* WPdSi(001) surface in Pnma, 11.2 Å film: DFT-PBE mean NN distance 2.463 Å, film thickness (nucleus to nucleus) 9.894 Å, shortest nearest-neighbor distance 2.369 Å
* SnGeS2Se2 in Pm, sheet, 1 layer: PET-MAD-S 1.6 (machine-learned potential) (remark: doubtful: it includes the strain energy of another functional's geometry) formation energy per atom -0.28 eV/atom
* GaAlO$_3$(10-11) surface in R-3, 4.0 Å film: GLLB-SC computed minimum vertical band gap 5.565 eV [measured: GaAlO3 (alloy, R-3c): band gap 6.45 eV (film, XPS energy-loss onset)]
* Cd$_3$SnS$_4$ in Cmmm, As$_\text{S}$ (next to 4 Cd and 2 Sn), 12.5% As: DFT-PBEsol unit cell dimension a 7.744 Å, cell length b 10.91 Å, unit cell dimension c 3.884 Å, average distance from the impurity site to the 6 nearest atoms 2.727 Å, atomic volume change ΔΩ/Ω$_0$ 0.050 %